Computed values

According to GGA-PBEsol, H-phase Ti2CS (-1% isotropic strain within the (0001) plane) has an a-axis lattice constant of 3.133 angstrom, a c-axis lattice parameter of 11.21 angstrom, a density of 4.870 g/cc, a ⟨dNN⟩ of 2.214 angstrom, a minimum first-shell coordination distance d_min of S of 2.471 angstrom and a maximum first-shell bond length around sulfur of 2.471 angstrom. When unstrained Ti2CS (211 MAX phase, P63/mmc) is measured, the density is 4.62 g/cm³. When unstrained Ti2CS (hexagonal, P63/mmc) is measured, a = 3.2, c = 11.2 Å.

At the GGA-PBEsol level, zinc-blende InP (+1.5% isotropic strain within the (111) plane) shows an a-axis lattice constant of 5.915 angstrom, a density of 4.680 g/cc, a ⟨dNN⟩ of 2.548 angstrom, a minimum first-shell coordination distance d_min of In of 2.548 angstrom, a maximum first-shell bond length around indium of 2.566 angstrom and an out-of-plane strain normal to (111) of -0.892 %. In experiments on unstrained InP (F-43m), a = 5.87 Å (300 K). In experiments on unstrained InP (cubic, F-43m), the density is 4.79 g/cm³.

According to GGA-PBEsol, L12 TiZn3 (Pm-3m) has an a-axis lattice constant of 3.855 angstrom, a density of 7.073 g/cc and a ⟨dNN⟩ of 2.726 angstrom. When it is measured, a = 3.932 Å (diffraction).

At the GGA-PBEsol level, rutile SnO2 (P42/mnm) (at 12 GPa) shows an a-axis lattice constant of 4.665 angstrom, a c-axis lattice parameter of 3.185 angstrom, a density of 7.221 g/cc, a ⟨dNN⟩ of 2.016 angstrom, a minimum first-shell coordination distance d_min of O of 2.016 angstrom and a maximum first-shell bond length around oxygen of 2.045 angstrom. Experiment gives SnO2 (P42/mnm) at ambient pressure a = 4.72, c = 3.17 Å. Experiment gives SnO2 (tetragonal, P42/mnm) at ambient pressure a density of 6950 kg/m³, or 6.95 g/cm³ (293 K).

According to GGA-PBEsol, ordered Mg0.5Zn0.5Se (P3m1) (+2% isotropic strain within the (0001) plane) has an a-axis lattice constant of 4.167 angstrom, a c-axis lattice parameter of 6.607 angstrom, a density of 4.138 g/cc, a ⟨dNN⟩ of 2.491 angstrom, a minimum first-shell coordination distance d_min of Zn of 2.450 angstrom and a maximum first-shell bond length around zinc of 2.514 angstrom.

According to GGA-PBEsol, α-GeTe (R3m) has an a-axis lattice constant of 4.165 angstrom, a c-axis lattice parameter of 10.45 angstrom, a density of 6.355 g/cc and a ⟨dNN⟩ of 2.838 angstrom. In the lab, GeTe (R3m) shows a = 4.156, c = 10.663 Å (rhombohedral, hexagonal axes) and a density of 6.14 g/cm³.

At the r2SCAN meta-GGA level, ordered Ta0.5Nb0.5Ru (P4/mmm) shows an a-axis lattice constant of 3.053 angstrom, a c-axis lattice parameter of 6.806 angstrom, a density of 12.46 g/cc and a ⟨dNN⟩ of 2.708 angstrom.

At the GGA-PBEsol level, OsO2 (P42/mnm) (at 7.5 GPa) shows an a-axis lattice constant of 4.427 angstrom, a c-axis lattice parameter of 3.182 angstrom, a density of 11.84 g/cc, a ⟨dNN⟩ of 1.936 angstrom, a minimum first-shell coordination distance d_min of Os of 1.936 angstrom and a maximum first-shell bond length around osmium of 1.989 angstrom. Experiment gives OsO2 (rutile, P42/mnm) at ambient pressure a density of 11.4 g/cm³. Experiment gives OsO2 (tetragonal, P42/mnm) at ambient pressure a = 4.51, c = 3.19 Å.

According to r2SCAN meta-GGA, rhombohedral LaAlO3 (R-3c) (at 3 GPa) has an a-axis lattice constant of 5.338 angstrom, a c-axis lattice parameter of 13.04 angstrom, a density of 6.624 g/cc, a ⟨dNN⟩ of 2.017 angstrom, a minimum first-shell coordination distance d_min of Al of 1.891 angstrom and a maximum first-shell bond length around aluminum of 1.891 angstrom. As measured, LaAlO3 (pseudocubic perovskite, R-3c) at ambient pressure has a density of 6.51 g/cm³ (single crystal, 298 K). As measured, LaAlO3 (pseudocubic, R-3c) at ambient pressure has a = 3.792 Å (298 K, pseudocubic cell).

According to r2SCAN meta-GGA, CaGaN (P4/nmm) has an a-axis lattice constant of 3.561 angstrom, a c-axis lattice parameter of 7.505 angstrom, a density of 4.321 g/cc and a ⟨dNN⟩ of 2.031 angstrom. When it is measured, a = 3.57, c = 7.558 Å (Z phase, filled θ-CuTi type). When CaGaN (phase not stated) is measured, the density is 4.29 g/cm³ (tetragonal).

At the GGA-PBEsol level, cubic ReO3 (-3% isotropic strain within the (111) plane) shows an a-axis lattice constant of 3.719 angstrom, a density of 7.582 g/cc, a ⟨dNN⟩ of 1.860 angstrom, a minimum first-shell coordination distance d_min of Re of 1.860 angstrom, a maximum first-shell bond length around rhenium of 1.860 angstrom and an out-of-plane strain normal to (111) of 3.641 %. As measured, unstrained ReO3 (D0_9, Pm-3m) has a density of 7.38 g/cm³. As measured, unstrained ReO3 (simple cubic, Pm-3m) has a = 3.734 Å.

According to r2SCAN meta-GGA, LaAuGe (P63mc) has an a-axis lattice constant of 4.490 angstrom, a c-axis lattice parameter of 8.216 angstrom, a density of 9.457 g/cc, a ⟨dNN⟩ of 2.804 angstrom, a minimum first-shell coordination distance d_min of Ge of 2.607 angstrom and a maximum first-shell bond length around germanium of 2.607 angstrom. As measured, it has a = 4.462, c = 8.161 Å (diffraction).

At the GGA-PBEsol level, RuO2 (P42/mnm) shows an a-axis lattice constant of 4.466 angstrom, a c-axis lattice parameter of 3.094 angstrom, a density of 7.161 g/cc and a ⟨dNN⟩ of 1.933 angstrom. Measurements on it find a = 4.51, c = 3.11 Å (tetragonal) and a density of 6.97 g/cm³ (tetragonal, relative density).

At the GGA-PBEsol level, zinc-blende AlAs (F-43m) (+1.6% biaxial strain in the (111) plane) shows an a-axis lattice constant of 5.730 angstrom, a density of 3.600 g/cc, a ⟨dNN⟩ of 2.464 angstrom, a minimum first-shell coordination distance d_min of As of 2.464 angstrom, a maximum first-shell bond length around arsenic of 2.487 angstrom and an out-of-plane strain normal to (111) of -0.851 %. Measurements on unstrained AlAs (zincblende, F-43m) find a = 5.661 Å (298 K) and a density of 3.76 g/cm³.

At the GGA-PBEsol level, wurtzite BP (P63mc) (+1% biaxial strain in the (0001) plane) shows an a-axis lattice constant of 3.211 angstrom, a c-axis lattice parameter of 5.269 angstrom, a density of 2.949 g/cc, a ⟨dNN⟩ of 1.967 angstrom, a minimum first-shell coordination distance d_min of B of 1.967 angstrom and a maximum first-shell bond length around boron of 1.976 angstrom. Experimentally, unstrained BP (cubic, F-43m) has a density of 2.97 g/cm³ (theoretical density).

At the GGA-PBEsol level, ordered ZnSe0.5Te0.5 (P-4m2) shows an a-axis lattice constant of 4.147 angstrom, a c-axis lattice parameter of 5.842 angstrom, a density of 5.576 g/cc, a ⟨dNN⟩ of 2.507 angstrom, a minimum first-shell coordination distance d_min of Se of 2.476 angstrom and a maximum first-shell bond length around selenium of 2.476 angstrom.

According to GGA-PBEsol, ordered ZnS0.5Se0.5 (P-4m2) (+3% isotropic strain within the (001) plane) has an a-axis lattice constant of 4.000 angstrom, a c-axis lattice parameter of 5.285 angstrom, a density of 4.749 g/cc, a ⟨dNN⟩ of 2.377 angstrom, a minimum first-shell coordination distance d_min of Zn of 2.357 angstrom and a maximum first-shell bond length around zinc of 2.438 angstrom.

At the r2SCAN meta-GGA level, hexagonal diamond Si (P63/mmc) (+1% biaxial strain in the (0001) plane) shows an a-axis lattice constant of 3.868 angstrom, a c-axis lattice parameter of 6.316 angstrom, a density of 2.280 g/cc, a ⟨dNN⟩ of 2.368 angstrom, a minimum first-shell coordination distance d_min of Si of 2.368 angstrom and a maximum first-shell bond length around silicon of 2.372 angstrom. In the lab, unstrained Si (diamond, Fd-3m) shows a density of 2.329 g/cm³ (300 K). In the lab, unstrained Si (δ, hP4, P63/mmc) shows a = 3.8, c = 6.28 Å (metastable, decompressed from β-Si).

According to GGA-PBEsol, half-Heusler VFeSb has an a-axis lattice constant of 5.722 angstrom, a density of 8.102 g/cc and a ⟨dNN⟩ of 2.478 angstrom. In experiments on it, a = 5.823 Å (MgAgAs type (half-Heusler)).

According to GGA-PBEsol, Ba2CuO2Cl (R-3m) (ε_[0001] = +0.5%, uniaxial) has an a-axis lattice constant of 4.226 angstrom, a c-axis lattice parameter of 28.26 angstrom, a density of 4.623 g/cc, a ⟨dNN⟩ of 2.292 angstrom, a minimum first-shell coordination distance d_min of Cl of 3.294 angstrom and a maximum first-shell bond length around chlorine of 3.294 angstrom. As measured, unstrained Ba2CuO2Cl (R-3m) has a = 4.264, c = 28.57 Å (diffraction).

According to r2SCAN meta-GGA, vacancy-ordered double perovskite Cs2TeI6 (at 2 GPa) has an a-axis lattice constant of 11.42 angstrom, a density of 5.156 g/cc, a ⟨dNN⟩ of 3.167 angstrom, a minimum first-shell coordination distance d_min of Te of 2.919 angstrom, a maximum first-shell bond length around tellurium of 2.919 angstrom and a (V − V0)/V0 of -11.63 %. In the lab, Cs2TeI6 (K2PtCl6 type, Fm-3m) at ambient pressure shows a = 11.7 Å (X-ray powder diffraction). In the lab, Cs2TeI6 (cubic, Fm-3m) at ambient pressure shows a density of 4.7 g/cm³.

According to GGA-PBEsol, rock-salt BaTe (Fm-3m) has an a-axis lattice constant of 6.943 angstrom, a density of 5.258 g/cc, a ⟨dNN⟩ of 3.472 angstrom and an average distance from Te to its 6 nearest neighbors of 3.472 angstrom. In the lab, it shows a = 6.99 Å (powder, X-ray diffraction) and a density of 5.13 g/cm³ (298 K).

According to GGA-PBEsol, ordered Mg0.5Zn0.5O (R3m) (ε_[11-20] = +0.75%, uniaxial) has an a-axis lattice constant of 3.227 angstrom, a c-axis lattice parameter of 15.67 angstrom, a density of 4.265 g/cc, a ⟨dNN⟩ of 1.968 angstrom, a minimum first-shell coordination distance d_min of Zn of 1.968 angstrom and a maximum first-shell bond length around zinc of 1.985 angstrom.

At the GGA-PBEsol level, β-MoB (Cmcm) shows an a-axis lattice constant of 3.131 angstrom, a length of lattice vector b of 8.461 angstrom, a c-axis lattice parameter of 3.069 angstrom, a density of 8.721 g/cc and a ⟨dNN⟩ of 2.074 angstrom. In the lab, MoB (Cmcm) shows a = 3.142, b = 8.496, c = 3.072 Å (on the paper's own axes) and a density of 8.4 g/cm³ (β).

According to GGA-PBEsol, w-AlN (+1% isotropic strain within the (0001) plane) has an a-axis lattice constant of 3.144 angstrom, a c-axis lattice parameter of 4.952 angstrom, a density of 3.211 g/cc, a ⟨dNN⟩ of 1.902 angstrom, a minimum first-shell coordination distance d_min of Al of 1.902 angstrom and a maximum first-shell bond length around aluminum of 1.906 angstrom. Experimentally, unstrained AlN (P63mc) has a density of 3.255 g/cm³. Experimentally, unstrained AlN (wurtzite, P63mc) has a = 3.112, c = 4.982 Å.

According to r2SCAN meta-GGA, B2NAs (P-4m2) (+1% isotropic strain within the (001) plane) has an a-axis lattice constant of 3.021 angstrom, a c-axis lattice parameter of 4.260 angstrom, a density of 4.721 g/cc, a ⟨dNN⟩ of 1.795 angstrom, a minimum first-shell coordination distance d_min of As of 1.981 angstrom and a maximum first-shell bond length around arsenic of 1.981 angstrom.

According to GGA-PBEsol, CsCl-type LaCd (at 1 GPa) has an a-axis lattice constant of 3.835 angstrom, a density of 7.400 g/cc, a ⟨dNN⟩ of 3.321 angstrom, a minimum first-shell coordination distance d_min of La of 3.321 angstrom, a maximum first-shell bond length around lanthanum of 3.321 angstrom and a (V − V0)/V0 of -1.901 %. As measured, LaCd (CsCl type (B2), Pm-3m) at ambient pressure has a = 3.91 Å.

At the GGA-PBEsol level, B3 BeTe (at 6 GPa) shows an a-axis lattice constant of 5.457 angstrom, a density of 5.584 g/cc, a ⟨dNN⟩ of 2.363 angstrom, a minimum first-shell coordination distance d_min of Be of 2.363 angstrom, a maximum first-shell bond length around beryllium of 2.363 angstrom and a (V − V0)/V0 of -8.072 %. Experimentally, BeTe (F-43m) at ambient pressure has a density of 5.09 g/cm³. Experimentally, BeTe (sphalerite, F-43m) at ambient pressure has a = 5.626 Å (298 K).

At the GGA-PBEsol level, zinc-blende GaP (F-43m) shows an a-axis lattice constant of 5.435 angstrom, a density of 4.165 g/cc, a ⟨dNN⟩ of 2.354 angstrom, a minimum first-shell coordination distance d_min of Ga of 2.354 angstrom and a maximum first-shell bond length around gallium of 2.354 angstrom. As measured, it has a = 5.45 Å (300 K) and a density of 4.13 g/cm³ (theoretical density).

At the GGA-PBEsol level, SrIr2 (Fd-3m) shows an a-axis lattice constant of 7.640 angstrom, a density of 14.06 g/cc, a ⟨dNN⟩ of 2.856 angstrom, a minimum first-shell coordination distance d_min of Ir of 2.701 angstrom and a maximum first-shell bond length around iridium of 2.701 angstrom. In the lab, it shows a = 7.7 Å (C15).

According to GGA-PBEsol, ordered Mg0.5Cd0.5S (P-4m2) (+3% isotropic strain within the (001) plane) has an a-axis lattice constant of 4.195 angstrom, a c-axis lattice parameter of 5.419 angstrom, a density of 3.497 g/cc, a ⟨dNN⟩ of 2.478 angstrom, a minimum first-shell coordination distance d_min of S of 2.459 angstrom and a maximum first-shell bond length around sulfur of 2.537 angstrom.

According to GGA-PBEsol, LiCu2Si (Fm-3m) has an a-axis lattice constant of 5.687 angstrom, a density of 5.854 g/cc and a ⟨dNN⟩ of 2.463 angstrom. Experimentally, LiCu2Si (Fm-3m) has a = 5.776 Å (diffraction).